[DFT (r2SCAN)] Sc₈OsV₇O₃₂ (C2): largest atomic magnetic moment = 1.20 μ_B, J_s = 0.00 T, energy of the lowest non-ferromagnetic order relative to the ferromagnetic state = -7 meV per magnetic atom
[r²SCAN+rVV10] Ca2Pd2Si (C2/c): net magnetization = 0.00 Bohr magnetons per atom
[a hybrid's calculation of manganese's light (HSE06 ΔSCF on r²SCAN+U's structure, scaled to measurement)] magnesium thioaluminate (MgAl₂S₄) (P-3m1): Mn²⁺ emission energy = 1.516 eV
[hybrid DFT (HSE06)] CoSi₃P₃ (P2₁): calculated direct band gap = 2.05 eV; vs experiment: smallest direct gap = 1.63 eV (powder, diffuse reflectance)
[DFT (r2SCAN)] Fe₄Ir (I4/m), (210) surface plane: surface energy per unit area = 2.63 J m-2
[RPBE] Ni₃CuO (Pm-3m), (100) surface plane: RPBE adsorption energy of N = -0.17 eV
[DFT (PBEsol)] YZr₄N₆ (Cmcm): enthalpy of formation = -1.82 eV atom⁻¹
[G0W0 with spin-orbit coupling] Sr₃Ga₂O₆ (I4/mmm): calculated band-gap energy = 3.41 eV